{"compound": "Ge7Si", "space_group": "Cm", "system": "+0.75% uniaxial strain along [100]", "method": "GFN1-xTB (tight binding)", "energy relative to the unstrained cell [meV/atom]": 0.416, "uniaxial stress, positive in tension [GPa]": 0.738}
{"compound": "ScMnPb", "space_group": "P4/nmm", "system": "on the lattice of ScMnGe", "method": "PBEsol+DMFT", "largest lasting moment of a d shell in the paramagnet [μB]": 2.300, "largest instantaneous moment of a d shell [μB]": 2.829}
{"compound": "CdS", "space_group": "R3m, #160", "system": "under 3 GPa", "experimental value": "CdS (phase not stated) at ambient pressure: electron mass 0.21 m_e (averaged effective mass)", "method": "hybrid DFT (HSE06)", "mean electron effective mass [electron masses]": 0.17}
{"compound": "Tl2MnSnTe4", "space_group": "I-42m, #121", "method": "HSEsol", "largest spin moment on one atom [μB]": 4.476}
{"compound": "Ag2BiGaSe4", "space_group": "C2/m, #12", "method": "PET-OMat-S (machine-learned potential)", "shear modulus (Hill average) [GPa]": 22.33, "Young's modulus (Hill average) [GPa]": 59.52, "Poisson's ratio (Hill average)": 0.333, "longitudinal speed of sound in a polycrystal [km/s]": 3.487, "transverse speed of sound in a polycrystal [km/s]": 1.745, "elastic Debye temperature [K]": 205.1}
{"compound": "Na2LiSbS4", "space_group": "I-4", "system": "I-4 order with 33% unlike pairs", "method": "DFT (r2SCAN)", "remark": "doubtful: it includes the strain energy of another functional's geometry", "energy relative to the I-4 order with 100% unlike pairs [meV/atom]": 278.0}
{"compound": "Hf3Ta4TiSi4", "space_group": "Amm2, #38", "method": "DFT-PBEsol", "density of states within about 0.4 eV of the Fermi level [states/eV per atom]": 0.537}
{"compound": "NiRuF6", "space_group": "P312, #149", "method": "optPBE-vdW", "remark": "doubtful: it includes the strain energy of another functional's geometry", "formation energy [eV per atom]": -1.9}
{"compound": "Bi2CN2O2", "space_group": "P-3m1, #164", "method": "DFT (r2SCAN)", "mean electron effective mass [electron masses]": 0.67}
{"compound": "Ag2Mo2O7", "space_group": "P-1", "system": "+1% biaxial strain in the (100) plane", "experimental value": "unstrained Ag2Mo2O7 (P-1): band gap 2.63 eV (diffuse reflectance)", "method": "GW (G0W0 from r²SCAN)", "calculated band gap [eV]": 3.6}
{"compound": "TaNb6WC4", "space_group": "P3m1, #156", "system": "biaxial ε∥ = -0.5%, (0001) plane", "method": "r²SCAN+SOC", "density of states within about 0.4 eV of the Fermi level [states/eV per atom]": 0.372}
{"compound": "SbGa3N2P2", "space_group": "P3m1, #156", "system": "keeping the SbAl3N2P2 lattice", "method": "DFT (r2SCAN)", "mean distance to the nearest neighbour [Å]": 2.058, "mean distance from the Ga site to its first shell of neighbours [Å]": 1.960}